LuTaO4 [P2/c, No. 13], Nb at the Ta position (Nb_Ta), 1 out of 4 | HSE06@PBE | calculated maximum gap around the Fermi energy 5.968 eV | calculated occupied-unoccupied gap 5.968 eV
GaSc2N3 [P3m1, No. 156], neutral Ga vacancy (V_Ga) (site 1 of 2), 36 atoms per supercell | HSE | calculated maximum gap around the Fermi energy 0.904 eV | calculated occupied-unoccupied gap 0.791 eV | total magnetization of the cell 3 μB | maximum spin magnetic moment on a single atom 0.650 μB
InGa2Se3, nanosheet | LDA | calculated maximum gap around the Fermi energy 1.654 eV | calculated occupied-unoccupied gap 1.654 eV
ordered AlP0.75As0.25 [P-4m2, No. 115], neutral P-on-Al antisite (P_Al) (next to 4 P), biaxially strained by +1.5% in the (001) plane, cell of 32 atoms | HSE03 (remark: doubtful) | calculated maximum gap around the Fermi energy 0.744 eV | total magnetization of the cell 0.000 μB
CaZnO2 [P-4m2, No. 115] | r2SCAN+rVV10 | calculated maximum gap around the Fermi energy 1.446 eV | calculated occupied-unoccupied gap 1.446 eV
Na5MnO4 [Pmn21, No. 31] | GGA-PBE | calculated maximum gap around the Fermi energy 0.728 eV | calculated occupied-unoccupied gap 0.670 eV
CdZn5S6 [P3m1, No. 156], neutral S vacancy (V_S) (site 4 of 6), 36 atoms per supercell | HSE06@PBE | calculated maximum gap around the Fermi energy 2.172 eV | calculated occupied-unoccupied gap 2.172 eV
Li6SbBi [R-3m, No. 166], biaxially strained by -0.5% in the (0001) plane ({111} in cubic notation) | HSE | calculated maximum gap around the Fermi energy 0.994 eV | calculated occupied-unoccupied gap 0.994 eV
LiAuI4 [P21/c], neutral I vacancy (2-fold site), 24-atom cell | PBE+D3(BJ) | calculated maximum gap around the Fermi energy 1.705 eV | calculated occupied-unoccupied gap 0.044 eV
Sc4Al3N7 [Immm, No. 71] | MS2 | calculated maximum gap around the Fermi energy 0.789 eV | calculated occupied-unoccupied gap 0.789 eV
MgZnO2 [Pmn21], In substituting for Zn, 1 in 8 | GGA-PBEsol | calculated maximum gap around the Fermi energy 1.481 eV | calculated occupied-unoccupied gap 0.000 eV [experimental value: MgZnO2 (alloy, P63mc): band gap = 4.5 eV (film)]
HfSeS [P3m1, No. 156] | HSEsol | calculated maximum gap around the Fermi energy 1.400 eV | calculated occupied-unoccupied gap 1.400 eV
SrSnS3 [Pnma, No. 62] | HSE | calculated maximum gap around the Fermi energy 1.513 eV | calculated occupied-unoccupied gap 1.513 eV
Mg2CdZnO4 [P4/mmm, No. 123] | HSE03 | calculated maximum gap around the Fermi energy 1.611 eV | calculated occupied-unoccupied gap 1.611 eV
zincblende Si0.5Ge0.5 [F-43m, No. 216], Sn at the Si position (Sn_Si), 1 out of 16 | GGA-PBEsol | calculated maximum gap around the Fermi energy 0.449 eV | calculated occupied-unoccupied gap 0.449 eV [experimental value: Si0.5Ge0.5 (alloy, amorphous): optical gap = 1.43 eV (film, hydrogenated a-Si,Ge:H, about 50 at.% Ge, magnetron sputtered, Tauc plot)]
AlPO4 [I-4], Ga substituting for Al, 1 in 5 | r2SCANh | calculated maximum gap around the Fermi energy 7.106 eV | calculated occupied-unoccupied gap 7.106 eV [experimental value: undoped AlPO4 (phase not stated): optical gap = 8.1 eV]
Cs2YAgCl6 [Fm-3m] | LDA | calculated maximum gap around the Fermi energy 3.556 eV | calculated occupied-unoccupied gap 3.556 eV
ordered ZnSe0.4Te0.6 [Cm, No. 8] | HSE06@PBE | calculated maximum gap around the Fermi energy 1.446 eV | calculated occupied-unoccupied gap 1.446 eV
Mg2CdZn2O5 [Cm, No. 8] | HSE | calculated maximum gap around the Fermi energy 2.700 eV | calculated occupied-unoccupied gap 2.700 eV
PbGeO4 [Cmmm, No. 65], neutral O vacancy (V_O) (3-fold site), 24 atoms per supercell | PW91 | calculated maximum gap around the Fermi energy 0.246 eV | calculated occupied-unoccupied gap 0.246 eV
1T-SnSe2 | r2SCAN+rVV10 | calculated maximum gap around the Fermi energy 0.987 eV | calculated occupied-unoccupied gap 0.987 eV [experimental value: band gap = 1.03 eV]
Li4PH [C2/c, No. 15], C at the P position (C_P), 1 out of 4 | LDA | calculated maximum gap around the Fermi energy 0.560 eV | calculated occupied-unoccupied gap 0.000 eV
In4Ga3AlN8 [P3m1, No. 156] | r²SCAN | calculated maximum gap around the Fermi energy 0.490 eV | calculated occupied-unoccupied gap 0.490 eV
Pb3ZrTi2O9 [P4mm, No. 99], neutral Pb-on-Ti antisite (Pb_Ti) (site 1 of 2), 30 atoms per supercell | HSE | calculated maximum gap around the Fermi energy 2.598 eV | calculated occupied-unoccupied gap 2.598 eV